Computed values

Within PBEsol+SOC, Ti₂MoVN₄ (P3m1) is found to have a net magnetization of 0.11 μ_B/atom.
Within DFT-HSE06, Mn₃Ga₂Al (Cmmm) is found to have a net magnetization of 2.04 μ_B/atom.
Within rVV10, CoSiO₃ (Pmma) (remark: doubtful: the cell isn't fully relaxed) is found to have a net magnetization of 0.60 μ_B/atom.
Within DFT-PBEsol, L12 FePt3 (Pm-3m) (+3% uniaxial strain along [110], other dimensions held) (remark: not the ground state) is found to have a net magnetization of 1.08 μ_B/atom. Experimentally, unstrained FePt3 (disordered, Fm-3m) has a saturation moment per atom of 1 μB (disordered by plastic deformation, 24.9 at.% Fe).
HfTaMn₂ (P4/mmm) was studied in optB86b-vdW, where its net magnetization equals 0.09 μ_B/atom.
Zr₂VTa (R3̄m) was studied in DFT-r2SCAN (remark: not the ground state), where its net magnetization equals 0.01 μ_B/atom.
Within optB86b-vdW, BaSrCaFeO5 (Imm2) (at 8 GPa) (remark: doubtful) is found to have a net magnetization of 0.25 μ_B/atom.
Within mBEEF, Ba₂Li₂CoO₂Se₂ (I4/mmm) is found to have a net magnetization of 0.25 μ_B/atom.
Ca2CoPt3 (R-3m) was studied in SCAN+rVV10 (remark: not the ground state), where its net magnetization equals 0.28 μ_B/atom.
Fe₇Ni (R3̄m) was studied in AM05, where its net magnetization equals 2.33 μ_B/atom.
MnPd₅P (P4/mmm) (in the MnNi₅P lattice) was studied in HSE12, where its net magnetization equals 0.64 μ_B/atom. When unstrained MnPd5P (anti-CeCoIn5-type tetragonal, P4/mmm) is measured, the saturation moment per atom is 0.5714 μB (powder, 2 K, isothermal magnetization).
Ba₂FeO₃ (Immm) was studied in r2SCAN+rVV10, where its net magnetization equals 0.66 μ_B/atom.
Within vdW-DF-cx, CsOsF₆ (R3̄) (uniaxial strain ∥ [11̄00]: -3%) is found to have a net magnetization of 0.38 μ_B/atom.
Co3Ni (Pm-3m) (at 4.5 GPa) was studied in HISS, where its net magnetization equals 1.59 μ_B/atom.
Within DFT (LDA), Nb₂MoCo (P4/mmm) (+3.6% [001] uniaxial strain, lateral dimensions fixed) is found to have a net magnetization of 0.00 μ_B/atom.
Within BEEF-vdW, RePtMo₂S₈ (P6̄m2) is found to have a net magnetization of 0.04 μ_B/atom.